At the r2SCAN level, ZrTe2 (P-3m1) shows a volume of 32 Å³ per atom.

According to SOGGA, ordered Pb2ZnS1.5Te1.5 (P3m1) (under 3 GPa) has a volume of 31 Å³ per atom.

According to optPBE-vdW, Mg3Ni2PdGa3 (P-6) (remark: doubtful: it relaxed to a cell whose proportions differ from the given one's by over 8%) has a volume of 16 Å³ per atom.

According to r2SCAN+D3(BJ), C2H4S2 (Pna2_1) (under 3 GPa) has a volume of 11 Å³ per atom.

According to PBEsol, Ge5Si8C (R3m) has a volume of 20 Å³ per atom.

According to r2SCAN, Ga2B2N3P (R3m) has a volume of 10 Å³ per atom.

When Sn (I41/amd) is measured, the volume is 27.05 Å³/atom (diffraction). At the MS0 level, hcp Sn (P63/mmc) shows a volume of 26 Å³ per atom.

At the PBEsol level, Fe2Pd9Bi (I4/mmm) (I4/mmm ordering, 56% unlike pairs) shows a volume of 15 Å³ per atom.

At the r2SCAN level, VTi5C6 (C2/m) shows a volume of 10 Å³ per atom.

When Ca3Ga3Si2TaO14 (P321) is measured, the volume is 12.34 Å³/atom (293 K, diffraction). According to PBEsol, Ca3Ga3Si2TaO14 (P321) has a volume of 12 Å³ per atom.

Measurements on unstrained USiS (P4/nmm) find a volume of 19.59 Å³/atom (diffraction). At the LDA level, USiS (P4/nmm) ((001) in-plane biaxial strain of +1.6%) shows a volume of 18 Å³ per atom.

Experiment gives unstrained TeO2 (P41212) a volume of 14.70 Å³/atom (diffraction). According to r2SCAN, alpha-tellurium dioxide (P4_12_12) ((001) in-plane biaxial strain of +2%) has a volume of 15 Å³ per atom.

According to r2SCAN, Ca4SnTe5 (I4/mmm) (under 4.5 GPa) has a volume of 30 Å³ per atom.

According to PBEsol, In3GaAs3Bi (Cm) has a volume of 29 Å³ per atom.

At the MACE-MPA-0 (machine-learned potential) level, CrRh5 (Cmmm) shows a volume of 14 Å³ per atom.

When C13H16Ru (P212121) is measured, the volume is 8.90 Å³/atom (150 K, diffraction). According to rVV10, C13H16Ru (P2_12_12_1) has a volume of 8 Å³ per atom.

As measured, ScP (Fm-3m) has a volume of 18.74 Å³/atom (diffraction). According to OFR2, scandium phosphide (P6_3/mmc) has a volume of 19 Å³ per atom.

At the r2SCAN level, Pb2SnZnTe4 (P4/mmm) (under 8 GPa) shows a volume of 28 Å³ per atom.

At the PBEsol level, stannite Ag2CoSnS4 shows a volume of 21 Å³ per atom.

According to PET-OMat-S (machine-learned potential), Cu2InSn (Cmmm) (remark: doubtful: it relaxed to a cell whose proportions differ from the given one's by over 8%) has a volume of 18 Å³ per atom.

According to MACE-MPA-0 (machine-learned potential), RuPd3Ge2Si2 (P4mm) ((001) in-plane biaxial strain of +0.75%) has a volume of 15 Å³ per atom.

Experimentally, unstrained SiC (R3m) has a volume of 10.33 Å³/atom (diffraction). According to SevenNet-0 (machine-learned potential), 21H-silicon carbide ((0001) in-plane biaxial strain of -1%) has a volume of 10 Å³ per atom.

In experiments on TaPd3 (I4/mmm), the volume is 15.01 Å³/atom (diffraction). At the EAM (force field) level, TaPd3 (Pmmn) shows a volume of 16 Å³ per atom.

According to r2SCAN, FeMo (P4/nmm) (remark: not the ground state) has a volume of 14 Å³ per atom.

Measurements on Na2Cr2O7 (P-1) find a volume of 14.97 Å³/atom (diffraction). At the SevenNet-0 (machine-learned potential) level, Na2Cr2O7 (C2/m) shows a volume of 16 Å³ per atom.

At the BLYP+D3(BJ) level, AgAu3Al4O8 (R-3m) shows a volume of 11 Å³ per atom.

At the r2SCAN level, ordered CdSnAs0.5Sb1.5 (C2) ((100) in-plane biaxial strain of -0.75%) shows a volume of 33 Å³ per atom.

At the r2SCAN+rVV10 level, BeFe2Si (P4/mmm) shows a volume of 9 Å³ per atom.

At the PET-OMat-S (machine-learned potential) level, ordered Cd0.2Hg0.8Se0.4Te0.6 (C2/m) (under 1.5 GPa) shows a volume of 27 Å³ per atom.

Experimentally, unstrained LiLa2RuO6 (P21/c) has a volume of 12.20 Å³/atom (diffraction). According to PBEsol, double perovskite LiLa2RuO6 ((001) in-plane biaxial strain of +1.2%) has a volume of 12 Å³ per atom.

At the SevenNet-0 (machine-learned potential) level, SnCu3O4 (Pc) (remark: doubtful: it relaxed to a cell whose proportions differ from the given one's by over 8%) shows a volume of 13 Å³ per atom.

According to r2SCAN, Nb2ZrGeO8 (I-42m) has a volume of 11 Å³ per atom.